* Y2PS (space group R-3m, No. 166): DFT (r2SCAN) formation energy per atom -2.14 eV/atom
* Zr3Zn3N (zirconium zinc nitride) (space group Fd-3m, No. 227): r2SCAN+rVV10 G 89 GPa, Young's modulus 222 GPa
* Li5Ni3Mn2O10 (space group P-1): r2SCAN+U formation energy per atom -1.85 eV/atom
* MgS2O7 (space group P-1, No. 2): r2SCAN+rVV10 bulk modulus 33 GPa
* Ti2NbC2 (titanium niobium carbide) (space group C2/m, No. 12): DFT (r2SCAN) bulk modulus 209 GPa
* ScNi4Si (space group Cmmm): DFT (r2SCAN) atomic volume 12.5 Å3/atom
* BaNiSi2 (barium nickel silicide) (space group Pmmn, No. 59): DFT (r2SCAN) atomic volume 20.7 Å3/atom
* CaB2O4-I: DFT (r2SCAN) G 41 GPa, Young's modulus 106 GPa
* SrPd5 (space group P6/mmm): DFT (PBEsol) crystal density 9.49 g/cm³, decomposition energy (negative if stable) -4 meV per atom, density of states at the Fermi level 0.88 per eV per atom [observed: density 9.266 g/cm³ (Cu5Ca type)]
* TeSeO4 (space group Ima2), Rh on Te's site: the study of a defect (r2SCAN, against HSE06's band edges) E_f(defect) at EF = (EV + EC)/2 for the most favorable chemical potentials 1.86 eV
* MnFe4SiB2 (space group I4/mcm), (001) surface: RPBE DFT (RPBE) adsorption energy for O* -0.086 eV
* Cu-Be compound Cu7Be (space group P4/mmm, No. 123), (001)-oriented surface: DFT (r2SCAN) surface energy σ 1.69 J/m2
* SrZrN2 (strontium zirconium nitride) (space group R-3m, No. 166): DFT (r2SCAN) energy separation to the next conduction band at the CBM 4.46 eV, smallest energy separation to the next band among states near the valence band maximum 0.00 eV, effective hole mass mh* along the direction of smallest mass 0.44 m_e, hole effective mass in the heaviest direction 1.10 m_e, energy separation between the VBM and the opposite-spin valence band edge 0.00 eV, splitting between the top two valence bands at the VBM 0.00 eV
* CuPO3 (space group R-3, No. 148): hybrid DFT (HSE06) theoretical min. direct gap 3.73 eV
* Al8As7N (space group F-43m, No. 216): hybrid DFT (HSE06) theoretical energy gap including spin-orbit interaction 0.27 eV
* Mg3HgTe4 (magnesium mercury telluride) (space group P-43m, No. 215), As incorporated on the Te sublattice (AsTe): the study of a defect (r2SCAN+rVV10, along one configuration coordinate) full width at half maximum of the defect emission at 300 K 0.34 eV, Huang–Rhys parameter S of the defect center 13.4
* PrPtSi (space group I41md): DFT (r2SCAN) crystal density 9.30 g/cm³, decomposition energy (negative if stable) -60 meV per atom, density of states at the Fermi level 0.67 per eV per atom
* Tb-Pd-Zn compound Tb4PdZn3 (space group P4/mmm, No. 123), (104)-oriented surface: DFT (r2SCAN) H2S adsorption energy ΔE_ads in the molecular state from r2SCAN -0.80 eV
* K2WO4 (potassium tungsten oxide) (space group Pnma, No. 62): r2SCAN+rVV10 atomic volume 18.3 Å3/atom [observed: K2WO4 (C2/m): volume 18.36 Å³/atom (diffraction)]
* Sc2SnSb (scandium tin antimonide) (space group Cmcm, No. 63): r2SCAN+rVV10 formation energy per atom -0.91 eV/atom
* Cs2PdAuBr6 (cesium palladium gold bromide) (space group I4/mmm, No. 139): r2SCAN+rVV10 G 16 GPa, Young's modulus 41 GPa
* MgCd4O5 (magnesium cadmium oxide) (space group I-4, No. 82), (210)-oriented surface: DFT (r2SCAN) surface energy σ 1.02 J/m2
* Cs2Pt3Se4 (cesium platinum selenide) (space group Fmmm, No. 69), neutral Se-site vacancy (VSe), μ_Se at the Se-rich limit: DFT (r2SCAN) defect formation enthalpy ΔHf 2.64 eV
* Mg-Co-Ga compound Mg2CoGa3 (space group Cmcm, No. 63): DFT (r2SCAN) atomic volume 15.6 Å3/atom